Simulation summary

Formula & Symmetry & System & Functional & Remark & Cell volume per atom [Å3/atom] & measured \\
\hline
Nb2TiGeC4 & P3m1 & - & DFT-HSE06 & - & 13 & - \\
Ta8Nb3 & C2/m & at 3 GPa & DFT-r2SCAN & - & 18 & - \\
triclinic C₁₈H₄Cl₄As₄S₄ & #2 & at 1 GPa & HSE06+D3(BJ) & - & 15 & - \\
layered perovskite Ti₂Ca₃O₇ & - & at 20 GPa & rigid-ion Morse (force field) & - & 11 & - \\
monoclinic WMgSe₄ & #13 & - & DFT-PBEsol & - & 23 & - \\
rhombohedral Hg₃BeS₄ & #160 & - & PET-OMAD-S (machine-learned potential) & - & 22 & - \\
hexagonal SrHSeBr & #186 & - & N12 & - & 28 & - \\
tetragonal Pb₂HfBaO₆ & #99 & - & DFT-PBEsol & - & 15 & - \\
HfCoCu4 & F-43m & - & DFT-HSE06 & doubtful & 14 & - \\
rhombohedral Ge₇S₂SeTe₄ & #160 & under biaxial strain of +0.8% in the (0001) plane & SevenNet-l3i5 (machine-learned potential) & - & 26 & - \\
tetragonal In₃AuZr₄ & #123 & - & DFT-r2SCAN & - & 21 & - \\
orthorhombic W₆NbTa & #65 & - & DFT-HSE06 & - & 16 & - \\
tetragonal InPd₂Zn & #123 & - & GAM & - & 17 & - \\
orthorhombic SnCu₂S₂Se & #36 & - & DFT-r2SCAN & - & 21 & - \\
orthorhombic AlCu₃Nb & #63 & uniaxial strain ∥ [001]: +1.5% & DFT-PBEsol & - & 13 & - \\
Li3In2 & R-3m & -1% biaxial strain in the (0001) plane & DFT-r2SCAN & - & 18 & unstrained Li3In2 (R-3m): volume 19.18 Å³/atom (diffraction) \\
rhombohedral GaRuCl₆ & #148 & under biaxial strain of -3% in the (0001) plane & DFT-PBEsol & - & 19 & - \\
tetragonal nickel dioxide (NiO₂) & #141 & - & r2SCAN+rVV10 & - & 10 & - \\
Au4Bi3Sb & I4/mmm & - & DFT-r2SCAN & - & 25 & - \\
orthorhombic Al₂GaPAs₂ & #44 & under biaxial strain of -2% in the (100) plane & PET-OMat-S+D3(BJ) (machine-learned potential) & - & 21 & - \\
triclinic BiScS₃ & #2 & - & SevenNet-l3i5 (machine-learned potential) & - & 26 & - \\
monoclinic Ti₃B₂O & #12 & - & HSE12s & - & 11 & - \\
tetragonal SnIn₃Cu₁₂ & #123 & - & DFT-HSE06 & - & 14 & - \\
Ba2LuRuO6 & Fm-3m & - & CHGNet 0.3.0+D3(BJ) (machine-learned potential) & - & 14 & volume 14.15 Å³/atom (diffraction) \\
orthorhombic Ni₃O₄ & #65 & - & DFT-r2SCAN & - & 9 & - \\
orthorhombic In₄BP₃As₂ & #44 & - & DFT-r2SCAN & - & 23 & - \\
cubic In₄Ir & #229 & - & DFT-PBEsol & - & 24 & - \\
hexagonal Zn₂PtGe & #194 & - & DFT-r2SCAN & - & 16 & - \\
hexagonal palladium sulfide (PdS) & #194 & under biaxial strain of -1% in the (0001) plane & MACE-MPA-0 (machine-learned potential) & - & 17 & unstrained PdS (P42/m): volume 17.07 Å³/atom (diffraction) \\
tetragonal Cr₃Ti₅ & #123 & - & DFT-PBEsol & - & 14 & - \\
monoclinic Ga₃AlS₄Cl₄ & #8 & - & HSE06+D3 & - & 25 & - \\
awaruite (FeNi₃) & - & - & r2SCAN+rVV10 & - & 11 & volume 11.14 Å³/atom (diffraction) \\